DFT results

When AlN is calculated with GGA-PBEsol, the density ρ is 3.253 g/cm³, the avg. NN distance r_NN is 1.891 angstrom, the a is 3.114 angstrom, the cell length c is 4.984 angstrom and the average N-site bond length (4 nearest neighbors) is 1.895 angstrom. As measured, it has a density of 3.25 g/cm³ (ceramic) and a = 3.11, c = 4.98 Å (wurtzite, 300 K).
We ran GGA-PBE on orthorhombic WMoN2 (Pmma) ((010) in-plane biaxial strain of -1.2%) and found that its near-Fermi-level density of states (DOS, window half-width ≈ 0.2 eV) is 0.412 states/eV per atom, its strain energy per atom is 7.121 meV atom⁻¹ and its average in-plane stress (tensile positive) is -9.281 GPa.
We ran LDA on rhombohedral AsPSeTe2 (R3m) and found that its Debye temperature from elastic constants is 246.5 K.
When monoclinic MgCdCl4 (P2/m) is calculated with PBE+D3(BJ), the effective mass of electrons is 0.42 m₀.
When hexagonal Lu (P6_3/mmc) is calculated with GGA-PBEsol, the volume per atom is 27.6 A^3/atom. Experimentally, it has a volume of 29.69 Å³/atom (diffraction).
When ScGaO3 (Cm) (-0.8% biaxial strain in the (010) plane) is calculated with r²SCAN, the a is 11.74 angstrom, the lattice constant b is 3.107 angstrom, the cell length c is 6.357 angstrom, the density ρ is 4.865 g/cm³, the avg. NN distance r_NN is 1.935 angstrom and the shortest Ga–neighbor distance in the first coordination shell is 1.855 angstrom.
We ran LDA on MoIr2B4 (Immm) (remark: doubtful: it includes the strain energy of another functional's geometry) and found that its ΔH_f is -0.21 eV per atom.
When NaTl-type LiCd (Fd-3m) is calculated with GGA-PBEsol, the volume per atom is 17.8 A^3/atom.
We ran GGA-PBE on monoclinic Sn2GeSi (Pm) (uniaxial strain ε = -1% along [001]) and found that its a is 7.514 angstrom, its lattice constant b is 4.331 angstrom, its cell length c is 14.04 angstrom, its density ρ is 4.917 g/cm³, its avg. NN distance r_NN is 2.557 angstrom and its shortest Ge–neighbor distance in the first coordination shell is 2.477 angstrom.
When K2ClBr (R-3m) (+3% uniaxial strain along [11-20]) is calculated with GW (G0W0 from PBE), the computed min. direct gap is 7.164 eV.
We ran GGA-PBEsol on Hg2SSe (P63mc) and found that its a is 4.255 angstrom, its cell length c is 13.94 angstrom, its density ρ is 7.784 g/cm³ and its avg. NN distance r_NN is 2.578 angstrom.
When zinc blende BeS (F-43m) (uniaxial strain ε = -1% along [001]) is calculated with GGA-PBE, the static relative permittivity is 7.3.